First-principles data

tetragonal ordered HfGeTe<sub>0.5</sub>Se<sub>0.5</sub> (space group #99) by r2SCAN+rVV10 => mean atomic volume 20.6 Å³ per atom
trigonal SiC (silicon carbide) (space group #164) by r²SCAN => mean atomic volume 10.5 Å³ per atom [expt.: SiC (R3m): volume 10.35 Å³/atom (diffraction)]
tetragonal Bi<sub>2</sub>Ti<sub>2</sub>O<sub>7</sub> (bismuth pyrotitanate) (space group #92), (112) facet by r²SCAN => surface energy γ 0.75 J/m²
tetragonal In1 O6 Te1 Tl1 (110) surface (space group #113) by r2SCAN+rVV10 => surface energy γ 1.25 J/m²
monoclinic Au1 Cl48 Na24 V7 (space group #12) by HSE06 => enthalpy of formation -1.78 eV atom⁻¹
KWO3 (space group Pm-3m) by r²SCAN => B<sub>0</sub> 226 GPa
rhombohedral perovskite rubidium germanium iodide by r2SCAN+rVV10 => B<sub>0</sub> 14 GPa
tetragonal Al5 As12 Ga4 In3 (space group #82) by r²SCAN => enthalpy of formation -0.50 eV atom⁻¹
trigonal Ni1 O6 Te1 Ti1 (0001) surface (space group #149), slab: large by the study of adsorption in HSE06+D4 (starting from r2SCAN's structures) => HSE06-D4 adsorption energy of OH 1.52 eV
SrSn2Bi (space group Cmcm), (131) surface by r2SCAN+rVV10 => surface energy γ 0.54 J/m²
Ba2ScWO6 (space group Fm-3m) by r²SCAN => B<sub>0</sub> 165 GPa
W3Mo (space group Fm-3m) by r²SCAN => net magnetic moment μ 0.00 μB/atom
SrMg2P2 (space group P-3m1) by HSE06 => calculated lowest direct bandgap 2.99 eV, calculated E<sub>g</sub>^SOC 2.09 eV, crystallographic density D<sub>x</sub> 2.85 g cm⁻³, decomposition energy ΔE<sub>d</sub> (compound minus competing phases) -123 meV atom⁻¹
monoclinic Ba1 Cu1 Ga1 (10-1) surface (space group #12) by r²SCAN => electron work function 2.78 eV
orthorhombic Co1 Sc1 Si1 (101) surface (space group #62) by RPBE => E<sub>ads</sub>(N) from RPBE -0.85 eV
orthorhombic Mn3 O12 P3 Pb1 (space group #74) by r2SCAN+U => enthalpy of formation -2.36 eV atom⁻¹